When Sr$_{2}$CuO$_{4}$ [I4/mmm] (pressure: 16 GPa) is calculated with DFT-r2SCAN (remark: without LO-TO splitting), the top zone-centre optical mode is 695 cm-1. We ran CHGNet 0.3.0 (machine-learned potential) on MgFeF$_{6}$ [R-3] (remark: without LO-TO splitting) and found that its top zone-centre optical mode is 625 cm-1. When ordered W$_{0.5}$Mo$_{0.5}$S$_{1.5}$Se$_{0.5}$ [P3m1] (+3.6% uniaxial deformation along [0001], cell otherwise fixed) is calculated with r2SCAN+D3(BJ) (remark: without LO-TO splitting), the top zone-centre optical mode is 466 cm-1. We ran rVV10 on 1T-molybdenum ditelluride (same cell size and shape as VTe$_{2}$) (remark: without LO-TO splitting) and found that its top zone-centre optical mode is 227 cm-1. As measured, unstrained MoTe2 (P63/mmc) has a highest zone-centre phonon of 290 cm⁻¹ (micro-Raman). We ran DFT-PBEsol on Mg3Cd3Se2Te4 [P3m1] (+1% biaxial strain in the (0001) plane) (remark: without LO-TO splitting) and found that its top zone-centre optical mode is 294 cm-1. We ran DFT-r2SCAN on Ba$_{3}$SrTa$_{2}$O$_{9}$ [P-3m1] ((10-10) plane strained biaxially by +2.4%) (remark: without LO-TO splitting) and found that its top zone-centre optical mode is 820 cm-1. When LaYRu$_{2}$Co$_{2}$B$_{4}$ [C222] is calculated with DFT-r2SCAN (remark: without LO-TO splitting), the top zone-centre optical mode is 730 cm-1. When ordered CuGaS$_{0.5}$Te$_{1.5}$ [C2] (+3.6% [100]/[010] shear strain) is calculated with PET-OMat-S+D3(BJ) (machine-learned potential) (remark: without LO-TO splitting), the top zone-centre optical mode is 308 cm-1. We ran EAM (force field) on AuAgCu$_{2}$ [P4/mmm] (remark: without LO-TO splitting) and found that its top zone-centre optical mode is 209 cm-1. When ordered Bi$_{2}$Se$_{0.5}$Te$_{2.5}$ [R-3m] (+1.6% uniaxial deformation along [1-100]) is calculated with r2SCAN+rVV10 (remark: without LO-TO splitting), the top zone-centre optical mode is 151 cm-1. When MgLiVO$_{4}$ [Cmcm] (pressure: 10 GPa) is calculated with vdW-DF2 (remark: without LO-TO splitting), the top zone-centre optical mode is 897 cm-1. We ran PBEsol+D4 on RbMgH$_{2}$F [P4/mmm] (+0.75% uniaxial deformation along [110]) (remark: without LO-TO splitting) and found that its top zone-centre optical mode is 1099 cm-1. We ran DFT-PBEsol on chalcopyrite copper aluminum diselenide (+2.25% uniaxial deformation along [110], cell otherwise fixed) (remark: without LO-TO splitting) and found that its top zone-centre optical mode is 348 cm-1. We ran DFT-PBEsol on Mo4GaGe [P4/mmm] (remark: without LO-TO splitting) and found that its top zone-centre optical mode is 242 cm-1. When ZnSe [Fm-3m] (+3% biaxial strain in the (001) plane) is calculated with DFT-PBEsol (remark: without LO-TO splitting), the top zone-centre optical mode is 134 cm-1. When unstrained ZnSe (zinc blende, F-43m) is measured, the highest zone-centre phonon is 205 cm⁻¹ (powder, 300 K, Raman scattering). We ran DFT-r2SCAN on α-cadmium sulfate (pressure: 8 GPa) (remark: without LO-TO splitting) and found that its top zone-centre optical mode is 1147 cm-1. When Mg$_{2}$Rh$_{3}$In [Cmmm] is calculated with DFT (LDA) (remark: without LO-TO splitting), the top zone-centre optical mode is 325 cm-1. We ran PET-OMAD-S (machine-learned potential) on CuLu$_{3}$Sb$_{2}$Te$_{2}$ [P-4m2] (remark: without LO-TO splitting) and found that its top zone-centre optical mode is 165 cm-1. We ran DFT-PBEsol on TaAu [Pmma] (remark: without LO-TO splitting) and found that its top zone-centre optical mode is 166 cm-1. We ran DFT-HSE06 on FeGeN$_{2}$ [P6$_{3}$/mmc] (remark: without LO-TO splitting) and found that its top zone-centre optical mode is 782 cm-1. We ran PET-OMat-S (machine-learned potential) on La$_{4}$CuIn$_{3}$ [Pmm2] (-1% uniaxial deformation along [010]) (remark: without LO-TO splitting) and found that its top zone-centre optical mode is 147 cm-1. When Sc$_{2}$Co$_{3}$Al [R-3m] is calculated with DFT-HSE06 (remark: doubtful: it relaxed to a cell whose proportions differ from the given one's by over 8%; without LO-TO splitting), the top zone-centre optical mode is 459 cm-1. When NbNiAl$_{2}$ [Pmmn] is calculated with DFT-PBEsol (remark: without LO-TO splitting), the top zone-centre optical mode is 423 cm-1. When ordered In$_{0.4}$Al$_{0.6}$P [I-4m2] is calculated with GFN1-xTB (tight binding) (remark: without LO-TO splitting), the top zone-centre optical mode is 391 cm-1. We ran HSE06+D3(BJ) on ordered InSe$_{2.5}$S$_{0.5}$ [P1] (+1% uniaxial deformation along [001]) (remark: without LO-TO splitting) and found that its top zone-centre optical mode is 310 cm-1. When Nb$_{3}$VMo$_{4}$ [P4/mmm] is calculated with DFT-r2SCAN (remark: without LO-TO splitting), the top zone-centre optical mode is 305 cm-1. We ran DFT-PBEsol on β-MgAgSb [P4/nmm] (remark: without LO-TO splitting) and found that its top zone-centre optical mode is 216 cm-1. When BaO$_{3}$ [Aea2] is calculated with SevenNet-0+D3(BJ) (machine-learned potential) (remark: without LO-TO splitting), the top zone-centre optical mode is 814 cm-1. When K$_{2}$InLiTeSe [I2$_{1}$2$_{1}$2$_{1}$] is calculated with PET-MAD-S 1.6 (machine-learned potential) (remark: without LO-TO splitting), the top zone-centre optical mode is 328 cm-1. When Ba$_{2}$SnO$_{4}$ (barium orthostannate) [Fddd] is calculated with SevenNet-l3i5 (machine-learned potential) (remark: without LO-TO splitting), the top zone-centre optical mode is 622 cm-1. When Ga$_{3}$NPSb [P3m1] is calculated with DFT-PBEsol (remark: without LO-TO splitting), the top zone-centre optical mode is 558 cm-1. When PdNiAs [P-62m] is calculated with DFT-PBEsol (remark: without LO-TO splitting), the top zone-centre optical mode is 252 cm-1.